When Ba₃SiS₄O (space group R3m, rhombohedral) is calculated with r2SCAN+D3(BJ), the volume is 27.6 Å³/atom. We ran MACE-MPA-0 (machine-learned potential) on MgIr₂O₆ (space group P4₂/mnm, tetragonal) and found that its bulk modulus is 186 GPa. We ran HSE06 on BaZnAl₃ (space group I4̄m2, tetragonal) (remark: doubtful: it includes the strain energy of another functional's geometry) and found that its formation energy is -0.26 eV/atom. We ran HSE06 on Be₂ZnCd₂SSe₄ (space group Cm, monoclinic) and found that its mean distance from Cd to its 4 nearest neighbours is 2.585 Å and its mean distance from Zn to its 4 nearest neighbours is 2.434 Å. We ran HSE06 on YNi₃Zn₂ (space group Cmmm, orthorhombic) and found that its density of states within about 0.4 eV of the Fermi level is 0.430 states/eV per atom. When a slab model of the (101) surface of Pt₄Ag (film thickness ~10 Å, {531}-oriented with respect to the parent cubic axes) is calculated with HSE06, the computed band gap is 0.00 eV. When Zn replacing Al in B1 aluminum nitride (1 of 16 replaced) is calculated with WC (remark: doubtful), the net spin moment of the cell is 0.001 μB and the largest spin moment on one atom is 0.000 μB. We ran r2SCAN on Co₂Hf₃Si₄ (space group C2/m, monoclinic) and found that its density of states within about 0.2 eV of the Fermi level is 0.524 states/eV per atom. We ran LDA on CaNiCu4 (space group P-6m2) (remark: doubtful: it includes the strain energy of another functional's geometry) and found that its formation energy is -0.10 eV/atom. When a (101)-oriented LaCoSb₂ surface (space group P4/nmm, tetragonal) (8.0 Å slab) is calculated with HSE06 (remark: doubtful), the work function is 4.12 eV. We ran PBEsol on a (100)-oriented orthorhombic silver indium diselenide surface (7.3 Å slab) and found that its computed smallest direct gap is 1.200 eV. When bulk AgInSe2 (I-42d) is measured, the band gap is 1.23 eV (approximate value). We ran PET-OMat-S (machine-learned potential) on ordered Hf₀.₅Ti₀.₅Ge₂ (space group C2/m, monoclinic) (remark: without LO-TO splitting) and found that its highest zone-center phonon frequency is 235 cm-1. We ran HSE06 on Rb₂CaZn₂S₄ (space group C2/m, monoclinic) and found that its formation energy is -1.39 eV/atom. When neutral C in an interstitial position in La₃InO₃ (space group C2/m, monoclinic) (28-atom simulation cell, with respect to the elemental phases) is calculated with r2SCAN, the formation energy is 1.46 eV. We ran AM05 on SrAuBi (space group F-43m) and found that its volume is 29.8 Å³/atom. In experiments on SrAuBi (P63/mmc), the volume is 28.80 Å³/atom (diffraction). We ran r2SCAN+rVV10 on a (100)-oriented La₃Fe₂B₂N₃ surface (space group I4/mmm, tetragonal) (5.5 Å slab) and found that its net magnetic moment is 0.43 μB/atom.